Computed values

When the cesium cadmium antimonide CsCdSb (No. 194) is calculated with r2SCAN+rVV10 with independent particles and r2SCAN+rVV10's gap, where absorption reaches 1 per μm, the photon energy at which the absorption coefficient reaches 1 μm⁻¹ is 0.50 eV. We ran r2SCAN+rVV10 on Mg2AsI (R-3m) and found that its electron effective mass m* is 0.28 m₀. When the gold selenide Au2Se (No. 129) is calculated with r2SCAN+rVV10, the ΔH_f is 0.05 eV per atom. We ran DFT (r2SCAN) on the lithium thallium chloride Li3TlCl6 (No. 12) and found that its ΔH_f is -1.57 eV per atom. When Pd2CuIn intermetallic (No. 139) is calculated with DFT (PBEsol), the phonon-limited resistivity along the most conductive direction at 300 K is 2.37 μΩ cm, the ratio of the largest to the smallest principal resistivity is 1.90, the electron-phonon resistivity at 77 K in the Ziman approximation is 0.64 μΩ cm, the temperature coefficient of resistivity (TCR) due to electron-phonon scattering at 300 K is 0.35 % per K, the Drude scattering time τ at 300 K is 29.5 fs and the ħω_p (PBEsol) is 6.91 eV. We ran DFT (r2SCAN) on the rhenium ruthenium aluminum silicide Re8RuAl2Si3 (No. 99) and found that its TDDFT absorption depth at 30.4 nm is 37.4 nm and its TDDFT reflectance at 58.4 nm is 37.6 %. We ran DFT (r2SCAN) on NaLaMgTeO6 (No. 146) and found that its ΔH_f is -2.40 eV per atom. When Na3Sb(AsF6)2F6 (No. 149) is calculated with DFT (r2SCAN), the hydrostatic piezoelectric charge coefficient is 0.0 pC/N, the maximum shear piezoelectric coefficient is 21.2 pC/N and the max. thickness-shear k² is 6.0 %. We ran DFT (r2SCAN) on CaRu2P2 (I4/mmm) and found that its cell volume per atom is 16.2 Å³ per atom. We ran r2SCAN+rVV10 on KBrCl4 (No. 140) and found that its net magnetic moment μ is 0.00 μ_B/atom. When the cesium silver titanium sulfide Cs2Ag2TiS4 (No. 132) is calculated with the static χ⁽²⁾, static, by perturbation theory, the largest zero-frequency second-harmonic coefficient d for co-polarized fields is 0.00 pm/V and the powder-averaged static SHG coefficient is 0.00 pm/V. We ran linear response in PBEsol on Ni3Sn-type MoRh3 and found that its electron-phonon coupling strength is 0.42. We ran DFT (r2SCAN) on ThRhBi intermetallic (No. 216) and found that its density is 11.53 g/cm^3, its E_compound − E_competing phases is -208 meV per atom and its cohesive energy per atom is 5.53 eV per atom. We ran r2SCAN+rVV10 on ordered W0.5Mo0.5O3 (No. 7) and found that its E_compound − E_competing phases is 3 meV per atom and its cohesive energy per atom is 6.15 eV per atom. We ran DFT (PBEsol) on RaAu (Pm-3m) and found that its net magnetic moment μ is 0.00 μ_B/atom. When 2H-TaS2 (No. 194) is calculated with r2SCAN, from the optical spectrum, the plasma frequency of the Drude term is 3.08 eV. Experiment gives it a plasma energy of 2.98 eV (roughly, in the basal plane, from the integrated optical conductivity, on a single crystal).